DFT results

monoclinic Ba2CaB2O6 (C2/m) | r2SCAN+D4 | volume per atom: 14 Å3/atom; vs measured: volume = 13.76 Å³/atom (diffraction)
rhombohedral BaGa2H6 (R3m) | rVV10 | volume per atom: 16 Å3/atom